Crystal, Symmetry, Case, Theory, Remark, Result, lab value
hafnia, #60, -, HSE06, -, formation energy -3.74 eV atom⁻¹, "HfO2 (P21/c): formation enthalpy = -1145 kJ/mol, or -3.955 eV/atom (298 K, Barin thermochemical tables)"
Nb5W3, Cmmm, -, HSE06, -, formation energy -0.02 eV atom⁻¹, -
Ga2Te5, C2/m, -, rVV10, doubtful, electron band mass 0.40 mₑ, -
Ta6Zn7, R-3m, "(10-11) surface, 8.5 Å film", PBEsol, -, electron work function 4.20 eV, -
gadolinium lutetium oxide GdLuO₃, #62, -, PBEsol, -, total magnetic moment per atom 1.40 Bohr magnetons per atom, -
Mg-Co compound Mg₄Co, #15, "(001) slab, 7.8 Å film", HSE06, -, average DOS within approximately ±0.2 eV of the Fermi level 0.353 states/eV per atom; near-EF spin polarization 2.49 %; maximum local spin moment 1.709 μ_B, -
Ba-Rh compound Ba₂Rh, #164, "neutral hydrogen interstitial defect (Hᵢ), 36-atom cell, Rh-rich", PBEsol, -, formation energy E_f -0.82 eV, -
Fe-Pd-Pt compound Fe₄Pd₂Pt₃, #42, -, MS1, -, average DOS within approximately ±0.4 eV of the Fermi level 0.666 states/eV per atom; near-EF spin polarization -37.24 %, -
A15 trimolybdenum silicide, #223, -, r²SCAN, -, average DOS within approximately ±0.4 eV of the Fermi level 0.437 states/eV per atom, -
tantalum cobalt germanide TaCo₆Ge₆, #191, "(10-11) slab, 3.7 Å film", r²SCAN, -, surface energy per unit area 1.53 J/m2, -
Sb4O5Cl2, P21/c, -, HSE06, -, unit cell dimension a 6.325 angstrom; unit-cell parameter b 5.176 angstrom; c-axis lattice parameter 13.91 angstrom, "a = 6.244, b = 5.114, c = 13.55 Å (single crystal, 293 K, single-crystal X-ray diffraction, on the paper's own axes)"
calcium chloride, #60, "scandium atom occupying a calcium lattice site (ScCa), 1 in 8", r2SCAN+D3(BJ)-ATM, -, total spin magnetic moment of the cell 1 μ_B; maximum local spin moment 0.735 μ_B, -
triclinic copper(II) tungstate, #2, "tantalum atom occupying a tungsten lattice site (TaW), 1 in 4", HSE06, not the ground state, calculated occupied-unoccupied gap 1.282 eV; total spin magnetic moment of the cell 3 μ_B; maximum local spin moment 0.780 μ_B, -
Ti-Rh-Pt compound Ti₃Rh₂Pt₂, #12, "iron atom occupying a platinum lattice site (FePt), 1 in 8", r²SCAN, -, unit cell dimension a 8.431 angstrom; unit-cell parameter b 3.912 angstrom; c-axis lattice parameter 6.524 angstrom; average distance from the impurity site to the 12 nearest atoms 2.734 angstrom; change in cell volume per atom -1.202 %, -
Zr-Au-Al compound ZrAu₂Al₂, #129, -, PET-OMat-S (machine-learned potential), -, isotropic shear modulus μ (Hill approximation) 27.22 GPa; E_VRH 75.94 GPa; elastic stiffness coefficient c11 135.3 GPa; elastic stiffness coefficient c12 108.2 GPa; elastic stiffness coefficient c13 112.6 GPa; elastic stiffness coefficient c33 150.3 GPa, -
Cd₂Hg₂ZnSe₄S, #8, -, PBEsol, -, cell volume per atom 26.5 Å³ per atom, -